Simulation summary

Ca3Pt4Cd8 [Fm-3m] / DFT-r2SCAN / volume per atom 21 Å³ per atom; vs experiment: volume 20.55 Å³/atom (293 K, diffraction)
monoclinic Lu₆N₅ [C2/m], (131)-oriented surface / DFT-r2SCAN / surface energy per unit area 1.3 J m⁻²
tetragonal GeS₂ (germanium(IV) sulfide) [I4̄2d], Cu at an interstitial site (Cuᵢ) / r2SCAN, against HSE06's band edges / donor CTL below the CB minimum 1.05 eV / acceptor energy level EA measured from the top of the valence band 2.69 eV / deepest defect transition level, from the nearer of the VBM and CBM 1.05 eV
hexagonal ZrBe₂ [P6/mmm], (112̄2)-oriented surface / r2SCAN+rVV10 / work function φ 3.8 eV